[r²SCAN] Mn2Au (I4/mmm): formation energy from the elements = -0.34 eV/atom
[HSE06+D3] ThS2 (No. 164): formation energy from the elements = -2.06 eV/atom; vs measured: ThS2 (Pnma): formation enthalpy -626.3 kJ/mol, or -2.164 eV/atom (298 K)
[r²SCAN] V7Fe17Ga4Al4 (No. 123): formation energy from the elements = -0.18 eV/atom
[r²SCAN+rVV10] NaBeP (No. 194): formation energy from the elements = -0.58 eV/atom
[r²SCAN+U] Sr2Pb2CePrCu3O10 (No. 8): formation energy from the elements = -2.24 eV/atom
[r²SCAN] Sc2V11Ni3 (P4/mmm): formation energy from the elements = -0.13 eV/atom
[r²SCAN+rVV10] Sr2BiCoTi2O9 (P-3m1): formation energy from the elements = -2.75 eV/atom
[HSE] TlBa2NbO6 (No. 166): formation energy from the elements = -2.31 eV/atom
[r²SCANh] Zn2IBr5 (No. 5): formation energy from the elements = -0.83 eV/atom
[r²SCAN+U+rVV10] V2O5 (No. 12): formation energy from the elements = -2.26 eV/atom; vs measured: V2O5 (Pmmn): formation enthalpy -373 kcal/mol (298 K)
[r²SCAN+rVV10] SnSb4 (No. 166), no spin: formation energy from the elements = 0.02 eV/atom
[r²SCAN] Lu2Ir5InB2 (P4/mbm): formation energy from the elements = -0.80 eV/atom
[HSE] fischesserite Ag3AuSe2: formation energy from the elements = -0.17 eV/atom; vs measured: formation enthalpy -77 kJ/mol (at 298 K, by galvanic cell measurements)
[r²SCAN+U] Be19CrO20 (P-4m2): formation energy from the elements = -2.98 eV/atom
[r²SCAN] Ti3O4F (No. 71): formation energy from the elements = -3.23 eV/atom
[r²SCAN] Be3Hf2O7 (No. 113): formation energy from the elements = -3.27 eV/atom
[r²SCAN] MnCo5Ge2 (P4/mmm): formation energy from the elements = -0.16 eV/atom
[HSEsol] Sb4BO6(BO3) (No. 4): formation energy from the elements = -1.70 eV/atom
[r²SCAN+rVV10] CsHgP (No. 63): formation energy from the elements = -0.38 eV/atom
[r²SCAN] CaPtAuRhO6 (No. 10): formation energy from the elements = -1.21 eV/atom
[rev-vdW-DF2] (SOF3)(BF4) (No. 156): formation energy from the elements = -2.03 eV/atom
[r²SCAN+rVV10] MgCd4S5 (No. 82): formation energy from the elements = -0.96 eV/atom
[r²SCAN] HgGe5Si2SbAs (No. 44): formation energy from the elements = 0.07 eV/atom
[r²SCAN+U] Cu3AsO3 (R3c): formation energy from the elements = -0.79 eV/atom
[r²SCAN] PrB4 (No. 127): formation energy from the elements = -0.61 eV/atom
[r²SCAN+rVV10] bismuthinite (Bi2S3): formation energy from the elements = -0.45 eV/atom; vs measured: formation enthalpy -149 kJ/mol, or -0.309 eV/atom (D5_8 type, 298 K)
[r²SCAN] CaGaC3 (No. 194): formation energy from the elements = -0.29 eV/atom
[r²SCAN] CaCu4P2 (No. 166): formation energy from the elements = -0.48 eV/atom
[HSE] KYCu2B2S6 (No. 147): formation energy from the elements = -0.98 eV/atom
[r²SCAN] Zn (Fm-3m), no spin: formation energy from the elements = 0.03 eV/atom
[r²SCAN] Zr2H3S2 (R3m): formation energy from the elements = -1.09 eV/atom
[r²SCAN] SiO(SO3) (No. 14): formation energy from the elements = -1.94 eV/atom